rhombohedral HfBi2CaO6 [R3, #146] by WC -> volume 14.7 Å³ per atom
CaAg2SnSe4 [I-4] by DFT-PBEsol -> volume 28.6 Å³ per atom
In3Ga2AlSb6 [P3m1] by PET-MAD-S 1.6 (machine-learned potential) -> volume 32.0 Å³ per atom
Sc3S [Cmcm] by DFT-PBEsol -> volume 19.3 Å³ per atom
Zn5S3TeSe [P1] by Stillinger-Weber (force field) -> volume 22.3 Å³ per atom
hexagonal Ni2Y2Te [P-6m2, #187], (0001)-plane biaxial strain: -1% by DFT (r2SCAN) -> volume 22.0 Å³ per atom
monoclinic In4ScLuS8 [C2/m, #12] by PET-MAD-S 1.6 (machine-learned potential) -> volume 24.1 Å³ per atom
orthorhombic Al3BP3N [Pmm2, #25] by r2SCAN+D3(BJ) -> volume 15.4 Å³ per atom
orthorhombic AuSrBa2 [Amm2, #38] by r2SCAN+SOC -> volume 47.9 Å³ per atom
trigonal RhIrSrO6 [P312, #149] by MACE-MPA-0 (machine-learned potential) -> volume 14.5 Å³ per atom
V5Ge [Cmmm] by r2SCAN+D3(BJ)-ATM -> volume 13.2 Å³ per atom
AgZnAsO4 [I-4] by DFT (r2SCAN) -> volume 14.6 Å³ per atom
tetragonal CuMo2Nb [P4/mmm, #123] by DFT-PBEsol -> volume 14.9 Å³ per atom
tetragonal AgBS2 [I-42d, #122], (001)-plane biaxial strain: -3% by DFT-PBEsol -> volume 15.4 Å³ per atom
BeMg4SSe4 [R3m] by PET-OMat-S (machine-learned potential) -> volume 24.2 Å³ per atom
orthorhombic Sn4Rh4CaSr [Cmmm, #65], -1.5% uniaxial strain parallel to [001] by DFT (r2SCAN) -> volume 22.0 Å³ per atom
Sc4Bi3Te [Cmmm] by MS1 -> volume 26.7 Å³ per atom
GaAl2Sb3 [P31m] by PET-MAD-S 1.6 (machine-learned potential) -> volume 29.3 Å³ per atom
orthorhombic Sb2O5 [Fdd2, #43] by PET-OMAD-S (machine-learned potential) -> volume 14.5 Å³ per atom; vs experiment: Sb2O5 (C2/c): volume = 11.37 Å³/atom (diffraction)
cubic Pd2ZrMg [Fm-3m, #225] by rVV10 -> volume 17.9 Å³ per atom
MoIr [P4/mmm] by PET-MAD-S 1.6 (machine-learned potential) -> volume 14.8 Å³ per atom; vs experiment: MoIr (Pmma): volume = 14.64 Å³/atom (diffraction)
orthorhombic ZrSe5 [Cmcm, #63] by DFT (LDA) -> volume 24.9 Å³ per atom
rhombohedral CrV4 [R-3m, #166], under 12 GPa pressure by hybrid DFT (HSE06) -> volume 12.0 Å³ per atom
cubic V2Nb [Fd-3m, #227] by HISS -> volume 14.7 Å³ per atom